DFT results

Task: estimate the DFT-r2SCAN result for VMgLiO4 [Cmcm].
Answer: static dielectric constant ε0 8.9
In experiments on it, the static permittivity is 9.1 (microwave dielectric measurement).

Q: What does PBEsol+U give for double perovskite IrCeSr2O6?
A: The static dielectric constant ε0 is 21.7.

Task: estimate the r2SCAN+U and HSE06 result for Fe2Ba3Ge4O14 [C2].
Answer: static dielectric constant ε0 13.0

Q: What does r2SCAN+U and HSE06 give for CrPdO4 [Cmmm]?
A: The static dielectric constant ε0 is 19.8.

Q: What does r2SCAN+U and HSE06 give for Mg10FeO11 [P-1]?
A: The static dielectric constant ε0 is 10.2.

Task: estimate the r2SCAN and HSE06 result for AlNiGd3S7 [P6_3].
Answer: static dielectric constant ε0 15.0

Q: What does DFT-r2SCAN give for Nd2SiO4Se [Pbcm]?
A: The static dielectric constant ε0 is 20.7.

Task: estimate the DFT-r2SCAN result for SnNa8Si6O18 [R-3m].
Answer: static dielectric constant ε0 9.0

Q: What does r2SCAN and r2SCAN+rVV10 give for ordered MgTe0.5Se0.5 [I-42d]?
A: The static dielectric constant ε0 is 7.0.

Q: What does r2SCAN+U and HSE06 give for SnZrMnO6 [P4_2nm]?
A: The static dielectric constant ε0 is 19.7.

Task: estimate the DFT-r2SCAN result for cubic lithium zinc antimonide.
Answer: static dielectric constant ε0 18.2

Q: What does r2SCAN+U and HSE06 give for CuNiO2 [C2/m]?
A: The static dielectric constant ε0 is 10.2.

Q: What does DFT-r2SCAN give for K3Cu(CN)4 (potassium tetracyanocuprate(I)) [R3c]?
A: The static dielectric constant ε0 is 6.0.

Q: What does r2SCAN+rVV10 and PBEsol+U give for SnMnCs2Te4 [Fddd]?
A: The static dielectric constant ε0 is 9.9.

Q: What does r2SCAN+U and HSE06 give for V2AlScO6 [P1]?
A: The static dielectric constant ε0 is 14.8.

Q: What does r2SCAN+U and HSE06 give for MnO2 [P42/m]?
A: The static dielectric constant ε0 is 10.6.
Measurements on MnO2 (pyrolusite, P42/mnm) find a static permittivity of 12.8.

Q: What does DFT-r2SCAN give for Sr3AlHO4 [I4/mcm]?
A: The static dielectric constant ε0 is 16.3.

Task: estimate the r2SCAN and r2SCAN+rVV10 result for InYSe3 [P3m1].
Answer: static dielectric constant ε0 12.0

Q: What does DFT-r2SCAN give for half-Heusler NiTmSb?
A: The static dielectric constant ε0 is 19.5.

Task: estimate the r2SCAN+U and HSE06 result for MnNa2GeO4 [Pc].
Answer: static dielectric constant ε0 5.8

Task: estimate the r2SCAN+U and HSE06 result for MnCaGe [P4/nmm].
Answer: static dielectric constant ε0 22.4

Task: estimate the r2SCAN and r2SCAN+rVV10 result for MoTeSe [R3m].
Answer: static dielectric constant ε0 15.4

Task: estimate the DFT-r2SCAN result for Pb3O4 [P42/mbc].
Answer: static dielectric constant ε0 15.6
Measurements on it find a static permittivity of 17.8.

Task: estimate the DFT-r2SCAN result for BaC2O2N2 (barium cyanate) [R-3c].
Answer: static dielectric constant ε0 8.0

Q: What does r2SCAN+U and HSE06 give for γ-LiFeO2 [I41/amd]?
A: The static dielectric constant ε0 is 28.2.

Q: What does r2SCAN and r2SCAN+rVV10 give for Pb2GeS4 [P21/c]?
A: The static dielectric constant ε0 is 26.1.

Q: What does DFT-r2SCAN give for SrS2O7 (strontium disulfate) [P-1]?
A: The static dielectric constant ε0 is 4.6.

Task: estimate the DFT-r2SCAN result for monazite-type CaSeO4 [P21/c].
Answer: static dielectric constant ε0 9.3

Task: estimate the DFT-r2SCAN result for Ba3Bi2P4O16 [C2/c].
Answer: static dielectric constant ε0 15.7

Q: What does DFT-r2SCAN give for YScSi2O7 [C2]?
A: The static dielectric constant ε0 is 9.6.

Task: estimate the r2SCAN and r2SCAN+rVV10 result for SrBa5S6 [C2/m].
Answer: static dielectric constant ε0 12.4

Task: estimate the r2SCAN and r2SCAN+rVV10 result for BiTeCl (bismuth tellurochloride) [P6_3mc].
Answer: static dielectric constant ε0 24.1